Simulation summary

SnPbSSe [R3m], neutral Sn vacancy, 28-atom supercell | rSCAN | calculated largest gap near E_F: 0.218 eV | calculated gap between the highest occupied and lowest unoccupied levels: 0.000 eV
Zr3GeO8 [I-42m], Sc substituting for Zr (8-fold site), 1 in 6 | PBE | calculated largest gap near E_F: 4.186 eV | calculated gap between the highest occupied and lowest unoccupied levels: 0.000 eV
Bi₃SbSe₃Te₃, As substitutional on Se (next to 3 Bi) in a sheet, 1 out of 6 | revPBE (remark: doubtful: the moment doesn't fit the electron count, so bands are partly filled on this k-mesh) | calculated largest gap near E_F: 0.644 eV | calculated gap between the highest occupied and lowest unoccupied levels: 0.000 eV
LiCl [P63mc] | WC | calculated largest gap near E_F: 5.821 eV | calculated gap between the highest occupied and lowest unoccupied levels: 5.821 eV [measured: LiCl (Fm-3m): band gap = 9.4 eV]
ordered KTa₀.₅Nb₀.₅O₃ [P4/mmm] | HSE06 | calculated largest gap near E_F: 3.068 eV | calculated gap between the highest occupied and lowest unoccupied levels: 3.068 eV [measured: KTa0.5Nb0.5O3 (alloy): band gap = 3.6 eV]
ordered Mg₀.₅Zn₀.₅O [P3m1], P substitutional on O (next to 3 Mg and 1 Zn), 1 out of 18 | WC | calculated largest gap near E_F: 0.564 eV | calculated gap between the highest occupied and lowest unoccupied levels: 0.000 eV [measured: Mg0.5Zn0.5O (alloy, P63mc): band gap = 4.5 eV (film)]
ordered Cd₀.₈Hg₀.₂Se₀.₄Te₀.₆ [Imm2], neutral Se vacancy (site 2 of 2), 30-atom supercell | HSE06@PBE | calculated largest gap near E_F: 1.305 eV | calculated gap between the highest occupied and lowest unoccupied levels: 1.305 eV
HfSn₃O₈ [P2/m], N substitutional on O (site 3 of 4), 6.25% N doping | HSE06@PBE | calculated largest gap near E_F: 3.014 eV | calculated gap between the highest occupied and lowest unoccupied levels: 3.014 eV | total spin magnetic moment of the cell: 1 μ_B | highest spin magnetic moment among all atomic sites: 0.314 μ_B
Na₃Ag₂Cl₅ [C2/m], Br substitutional on Cl (site 1 of 3), 1 out of 15 | LDA | calculated largest gap near E_F: 2.229 eV | calculated gap between the highest occupied and lowest unoccupied levels: 2.229 eV
ordered MoSTe₀.₅Se₀.₅ [P3m1] | LDA | calculated largest gap near E_F: 0.264 eV | calculated gap between the highest occupied and lowest unoccupied levels: 0.264 eV
ordered Zn₀.₅Cd₀.₅Te [P4̄m2], Hg substitutional on Zn, 1 out of 8 | PBE0@PBE | calculated largest gap near E_F: 2.505 eV | calculated gap between the highest occupied and lowest unoccupied levels: 2.505 eV
ordered Ga₀.₅Al₀.₅Te, neutral antisite Ga on the Te sublattice (next to 3 Ga) in a sheet, in-plane strain ε_xx = ε_yy = -0.8%, 36 atoms per cell | HSEsol | calculated largest gap near E_F: 0.926 eV | calculated gap between the highest occupied and lowest unoccupied levels: 0.125 eV | highest spin magnetic moment among all atomic sites: 0.150 μ_B
ordered Ga₀.₇₅Al₀.₂₅N [P3m1] | HSE06@PBE | calculated largest gap near E_F: 3.869 eV | calculated gap between the highest occupied and lowest unoccupied levels: 3.869 eV [measured: Ga0.75Al0.25N (alloy, P63mc): band gap = 3.95 eV (film, 106 nm, 300 K, spectroscopic ellipsometry)]
ordered Sn₀.₅Si₀.₅O₂ [Cmmm] | HSE06 | calculated largest gap near E_F: 4.039 eV | calculated gap between the highest occupied and lowest unoccupied levels: 4.039 eV
MgZn₂O₃ [Cm] | optB88-vdW | calculated largest gap near E_F: 1.673 eV | calculated gap between the highest occupied and lowest unoccupied levels: 1.673 eV [measured: MgZn2O3 (alloy, P63mc): band gap = 3.99 eV (film, optical transmission)]
WMoS2Se2 [Cm], neutral W vacancy, 36-atom cell | r2SCAN+rVV10 | calculated largest gap near E_F: 0.479 eV | calculated gap between the highest occupied and lowest unoccupied levels: 0.000 eV [measured: WMoS2Se2 (alloy, P63/mmc): optical gap = 1.74 eV (nanostructure, UV-Vis absorbance)]
Ge₅Si₉ [R3m], Bi substitutional on Ge (site 5 of 5), 1 out of 15 | PBE | calculated largest gap near E_F: 0.368 eV | calculated gap between the highest occupied and lowest unoccupied levels: 0.000 eV
ordered LiTa₀.₅Nb₀.₅O₃ [R3] | HSE06 | calculated largest gap near E_F: 4.925 eV | calculated gap between the highest occupied and lowest unoccupied levels: 4.925 eV
SnPtTeSSe2, neutral Sn-on-Te antisite in a sheet, 36-atom cell | HSE06 | calculated largest gap near E_F: 1.237 eV | calculated gap between the highest occupied and lowest unoccupied levels: 1.237 eV
SrTiO₃ (strontium titanium trioxide) [Amm2], Nb substitutional on Ti, 25% Nb doping | r²SCAN | calculated largest gap near E_F: 2.636 eV | calculated gap between the highest occupied and lowest unoccupied levels: 0.000 eV [measured: undoped SrTiO3 (Pm-3m): band gap = 3.2 eV (bulk)]
SnGeSiN₄ [Pm], Ga substitutional on Sn (site 1 of 2), 1 out of 4 | PBEsol+D3(BJ) | calculated largest gap near E_F: 1.708 eV | calculated gap between the highest occupied and lowest unoccupied levels: 0.000 eV
In2Al2PSb3 [Pmm2], Sn substituting for In (next to 4 Sb), 12.5% Sn | revPBE | calculated largest gap near E_F: 0.351 eV | calculated gap between the highest occupied and lowest unoccupied levels: 0.000 eV
SnSSe [P3̄m1], Cl substitutional on Se, (0001) biaxial strain ε_∥ = -0.8% (ordered-cell indexing), 1 of 8 sublattice sites | r2SCAN+D3(BJ)-ATM | calculated largest gap near E_F: 0.807 eV | calculated gap between the highest occupied and lowest unoccupied levels: 0.000 eV [measured: SnSSe (alloy, P-3m1): band gap = 1.59 eV (nanostructure, diffuse reflectance)]
SnSi₅C₆ [P3m1], N substitutional on C (site 1 of 6), 4.17% N doping | PBEsol | calculated largest gap near E_F: 0.668 eV | calculated gap between the highest occupied and lowest unoccupied levels: 0.000 eV
K₂Se (dipotassium selenide) [I4/mmm], neutral Se vacancy, +1.5% biaxial strain in the (001) plane, 24-atom supercell | HSE06@PBE | calculated largest gap near E_F: 2.076 eV | calculated gap between the highest occupied and lowest unoccupied levels: 0.820 eV
ordered Na₀.₅Li₀.₅AlO₂ [C2/m] | HSE06@PBE | calculated largest gap near E_F: 7.455 eV | calculated gap between the highest occupied and lowest unoccupied levels: 7.455 eV
ordered AlSe₀.₅S₀.₅ [P6̄m2] | PBE | calculated largest gap near E_F: 1.204 eV | calculated gap between the highest occupied and lowest unoccupied levels: 1.204 eV
zinc-blende GaSb [F-43m] | HSE06 | calculated largest gap near E_F: 0.848 eV | calculated gap between the highest occupied and lowest unoccupied levels: 0.848 eV [measured: band gap = 0.72 eV (zinc blende, 300 K, optical absorption)]
LiO (dilithium peroxide) [P6̄2m] | HSE06 | calculated largest gap near E_F: 4.246 eV | calculated gap between the highest occupied and lowest unoccupied levels: 4.246 eV [measured: LiO (P63/mmc): optical gap = 3.0 eV (powder, 295 K, UV/Vis diffuse reflectance)]
ferroelectric sodium nitrite | HSE06@PBE | calculated largest gap near E_F: 4.391 eV | calculated gap between the highest occupied and lowest unoccupied levels: 4.391 eV [measured: optical gap = 3.14 eV (293.15 K, optical absorption edge)]
Cs₂PtC₂ [P3̄m1], Cu substitutional on Pt, 1 out of 6 | HSE06 | calculated largest gap near E_F: 1.625 eV | calculated gap between the highest occupied and lowest unoccupied levels: 0.000 eV
B2AsSb [P-4m2], Si substituting for As, 1 in 8 | revTPSS (remark: doubtful: the k-points may have missed a band edge, or a crossing of bands) | calculated largest gap near E_F: 0.734 eV | calculated gap between the highest occupied and lowest unoccupied levels: 0.000 eV